{"formula": "matlockite-type BaFI", "xc": "r2SCAN", "volume [Å³/atom]": 29.2, "experiment": "volume = 28.74 Å³/atom (diffraction)"}
{"formula": "SnInAg7Au", "sg": "Pm, monoclinic", "case": "+0.8% strain applied along the [001] axis", "xc": "r2SCAN", "volume [Å³/atom]": 18.9}
{"formula": "TlCl", "sg": "Fm-3m, cubic", "xc": "PET-OMat-S (machine-learned potential)", "bulk modulus [GPa]": 19, "experiment": "TlCl (Pm-3m): bulk modulus = 23.5 GPa"}
{"formula": "HInO2", "sg": "Pa-3, cubic", "xc": "PBEsol", "electron effective mass [m_e]": 0.20}
{"formula": "Ag", "sg": "R-3m", "xc": "PET-MAD-S 1.6 (machine-learned potential)", "energy relative to the P63/mmc structure [meV/atom]": 1.50}
{"formula": "ordered Hf0.5Ti0.5SeTe", "sg": "P3m1, trigonal", "case": "-1.5% equibiaxial strain in (0001)", "xc": "rev-vdW-DF2", "volume [Å³/atom]": 26.0}
{"formula": "Zn6CdCaS8", "sg": "P-42m, tetragonal", "xc": "LDA", "formation energy [eV/atom]": -0.99}
{"formula": "Pd", "xc": "PBE", "bulk modulus [GPa]": 172, "experiment": "bulk modulus = 193.06 GPa (cubic, 298 K)"}
{"formula": "SbAlPAs", "sg": "P3m1", "xc": "PBEsol", "formation energy [eV/atom]": -0.05}
{"formula": "BaHf3O6", "sg": "P4/mmm", "xc": "PW91", "remark": "doubtful: the cells may be in different spin or electronic states, so their differences needn't come from the stated change", "density of states within about 0.2 eV of the Fermi level [states/eV per atom]": 0.499}
{"formula": "w-BAs", "xc": "PBEsol", "volume [Å³/atom]": 13.6, "experiment": "BAs (F-43m): volume = 13.63 Å³/atom (diffraction)"}
{"formula": "FePtNi4", "sg": "P3m1", "case": "+1% biaxial strain in the (0001) plane", "xc": "r2SCAN", "magnetic moment [μB/atom]": 0.99}
{"formula": "Bi5As3", "sg": "R3m, rhombohedral", "xc": "PET-OMAD-S (machine-learned potential)", "shear modulus (Hill average) [GPa]": 18.03, "Young's modulus (Hill average) [GPa]": 47.33, "elastic constant C11 [GPa]": 77.61, "elastic constant C12 [GPa]": 33.28, "elastic constant C13 [GPa]": 31.17, "elastic constant C33 [GPa]": 45.97}
{"formula": "Co2Cr3NiO8", "sg": "R-3m", "xc": "PBE+U", "lattice constant a [Å]": 5.970, "lattice constant c [Å]": 14.47}
{"formula": "ordered In0.5Al0.5N", "sg": "P3m1, trigonal", "xc": "PET-MAD-S 1.6 (machine-learned potential)", "formation energy [eV/atom]": -0.77}
{"formula": "hcp Ru", "sg": "P63/mmc", "xc": "vdW-DF-cx", "density of states within about 0.2 eV of the Fermi level [states/eV per atom]": 0.813, "mean Fermi velocity [10⁵ m/s]": 6.487}
{"formula": "CdZn2Ca3S3Se3", "sg": "P31m, trigonal", "xc": "r2SCAN", "volume [Å³/atom]": 27.9}
{"formula": "Fe2Pd3", "sg": "I4/mmm", "xc": "PET-OMat-S (machine-learned potential)", "volume [Å³/atom]": 14.5}
{"formula": "SnSi2Ge3", "sg": "Imm2", "case": "-1% uniaxial strain along [010]", "xc": "PBEsol", "volume [Å³/atom]": 23.2}
{"formula": "Hg2Mg3S4Se", "sg": "R3m", "xc": "HSE06", "theoretical band gap [eV]": 1.12}
{"formula": "gamma-Si3N4", "sg": "Fd-3m", "case": "+0.75% biaxial strain in the (001) plane", "xc": "PBEsol", "theoretical smallest direct gap [eV]": 3.168, "experiment": "unstrained Si3N4 (Fd-3m): band gap = 4.85 eV (powder, soft X-ray emission and absorption)"}
{"formula": "TiNb3Mo2C3", "sg": "P3m1", "xc": "PBEsol", "density of states within about 0.2 eV of the Fermi level [states/eV per atom]": 0.534}
{"formula": "CuCrAsI", "sg": "R3m", "xc": "PET-OMat-S (machine-learned potential)", "elastic constant C44 [GPa]": 18.19, "Poisson's ratio (Hill average)": 0.345, "longitudinal speed of sound in a polycrystal [km/s]": 3.582, "transverse speed of sound in a polycrystal [km/s]": 1.744, "elastic Debye temperature [K]": 206.0}
{"formula": "ordered WS1.5Se0.5", "case": "freestanding sheet", "xc": "PBE0@PBE", "remark": "doubtful", "electron affinity [eV]": 3.28}